DFT results

MgGeP2 (I-42d) by OFR2 => volume 21.8 Å³/atom
tetragonal Bi2Zn2Ba (I4/mmm, no. 139), +0.5% [110] uniaxial strain by BEEF-vdW (remark: doubtful: the k-mesh, or the interpolation on it, may be too coarse) => energy relative to the unstrained cell 0.052 meV/atom, uniaxial stress, positive in tension 0.085 GPa
Hf2Ir2Co2InGa (P-4m2) by PET-OMat-S (machine-learned potential) => volume 16.0 Å³/atom
orthorhombic ZnMg2As2 (Ibam, no. 72), +1.5% [001] uniaxial strain by PET-OMAD-S (machine-learned potential) => volume 19.5 Å³/atom
hexagonal BiNaKRb (P63mc, no. 186) by PET-MAD-S 1.6 (machine-learned potential) => elastic constant C44 7.98 GPa, Poisson's ratio (Hill average) 0.131, longitudinal speed of sound in a polycrystal 2.452 km/s, transverse speed of sound in a polycrystal 1.598 km/s, elastic Debye temperature 150.0 K
NiIr2Cu21 (P2/m) by PET-OMat-S (machine-learned potential) => shear modulus (Hill average) 51.72 GPa, Young's modulus (Hill average) 139.8 GPa, Poisson's ratio (Hill average) 0.351, longitudinal speed of sound in a polycrystal 4.703 km/s, transverse speed of sound in a polycrystal 2.251 km/s, elastic Debye temperature 328.7 K
PuSb (Fm-3m) by mBEEF => density of states within about 0.2 eV of the Fermi level 3.069 states/eV per atom, mean Fermi velocity 0.853 10⁵ m/s, spin polarisation near the Fermi level 95.93 %, largest spin moment on one atom 5.179 μB [lab value: ordered moment = 0.75 μB (single crystal, for Pu, neutron diffraction)]
CsSnSbBr6 (P312) by vdW-DF-cx => hole mass (harmonic mean over directions) 3.379 m_e
Mg2ZrCu (I4/mmm) by EAM (force field) => volume 18.9 Å³/atom
tetragonal Cd6ZnBa (P4/mmm, no. 123) by PBEsol => volume 24.7 Å³/atom
alpha-magnesium sesquicarbide by r2SCAN => formation energy -0.02 eV/atom [lab value: formation enthalpy = 80 kJ/mol, or 0.166 eV/atom (298 K)]
orthorhombic Pb4SSe2Te (F222, no. 22) by PET-OMAD-S (machine-learned potential) (remark: without LO-TO splitting) => highest zone-center phonon 155 cm-1
Zn3Al4Ga (R-3m), +2.4% shear strain between [1-100] and [11-20] by LDA => calculated band gap 0.00 eV
NaMg2AlSeS3 (Cm), +1% biaxial strain in the (010) plane by r2SCAN => calculated smallest direct gap 3.776 eV
monoclinic Co2CrSe4 (C2/m, no. 12) by PBEsol => formation energy -0.36 eV/atom
tetragonal Pd5MnCd4 (P4/mmm, no. 123) by PBEsol (remark: not the ground state) => formation energy -0.36 eV/atom